1. CsInTe2 in C2/c, #15: vdW-DF3-opt2 cell volume per atom 42.8 Å3/atom [measured: volume = 42.56 Å³/atom (293 K, diffraction)]
2. hexagonal Laves phase ScOs2: r2SCAN+D4 cell volume per atom 16.4 Å3/atom
3. tetraindium triselenide (In4Se3) in Pnnm, #58: DFT-PBEsol cell volume per atom 27.0 Å3/atom
4. AgVO2(IO3)2 in Pccn, #56: r2SCAN+D3 cell volume per atom 13.6 Å3/atom
5. Cu3Mg(OH)6Cl2 in P-3m1, #164: PBE0 cell volume per atom 11.0 Å3/atom [measured: volume = 10.88 Å³/atom (293 K, diffraction)]
6. LaAgSb2 in P4/nmm, #129: vdW-DF3-opt2 cell volume per atom 26.2 Å3/atom
7. Pb7Bi4Se13 in C2/m, #12: vdW-DF3-opt2 cell volume per atom 29.4 Å3/atom [measured: volume = 28.80 Å³/atom (300 K, diffraction)]
8. TlTaS3 in Pnma, #62: HSE06+D3 cell volume per atom 22.0 Å3/atom [measured: volume = 22.97 Å³/atom (diffraction)]